{"compound": "KZn4P2As", "space_group": "P4/mmm, #123", "method": "PBEsol+SOC", "mean atomic volume [Å3/atom]": 20.2}
{"compound": "ZnAsSe2S", "space_group": "P-1, #2", "method": "rVV10", "mean atomic volume [Å3/atom]": 23.6}
{"compound": "TiP2S6", "space_group": "R3, #146", "experimental value": "TiP2S6 (Fdd2): volume = 24.13 Å³/atom (diffraction)", "method": "HSE06+D3", "mean atomic volume [Å3/atom]": 22.6}
{"compound": "Li4PbSb2", "space_group": "R-3m", "method": "r²SCAN+rVV10", "mean atomic volume [Å3/atom]": 22.4}
{"compound": "ordered Hg0.75Zn0.25Te", "space_group": "Amm2, #38", "method": "Stillinger-Weber (force field)", "mean atomic volume [Å3/atom]": 32.3}
{"compound": "ordered Si0.5Sn0.5", "space_group": "R-3m, #166", "method": "HSE06", "mean atomic volume [Å3/atom]": 27.1}
{"compound": "TiMoSi", "space_group": "Fmmm, #69", "method": "r²SCAN+SOC", "mean atomic volume [Å3/atom]": 14.8}
{"compound": "CsScTe2", "space_group": "Ama2, #40", "method": "PET-OMAD-S (machine-learned potential)", "mean atomic volume [Å3/atom]": 48.1}
{"compound": "B2 RuZr", "space_group": "Pm-3m", "experimental value": "volume = 17.21 Å³/atom (diffraction)", "method": "r²SCAN+SOC", "mean atomic volume [Å3/atom]": 17.3}
{"compound": "NbW4Mo", "space_group": "C2/m, #12", "system": "-3% axial strain in the [010] direction", "method": "WC", "mean atomic volume [Å3/atom]": 15.9}
{"compound": "Ge4MgSSe4", "space_group": "R3m, #160", "method": "r2SCAN", "mean atomic volume [Å3/atom]": 22.7}
{"compound": "MgScNO", "space_group": "P4/mmm, #123", "system": "6 GPa", "method": "PET-OMat-S+D3(BJ) (machine-learned potential)", "mean atomic volume [Å3/atom]": 10.2}
{"compound": "Cs3K2AuSb2", "space_group": "R-3m, #166", "method": "PET-MAD-S 1.6+D3(BJ) (machine-learned potential)", "mean atomic volume [Å3/atom]": 39.7}
{"compound": "Gd2AsO2", "space_group": "I4/mmm", "method": "r2SCAN", "mean atomic volume [Å3/atom]": 18.8}
{"compound": "Y4Zr4Pb3Sb", "space_group": "I4mm, #107", "method": "PET-MAD-S 1.6 (machine-learned potential)", "mean atomic volume [Å3/atom]": 26.8}
{"compound": "Sc2SbS", "space_group": "R-3m", "method": "AM05", "mean atomic volume [Å3/atom]": 20.5}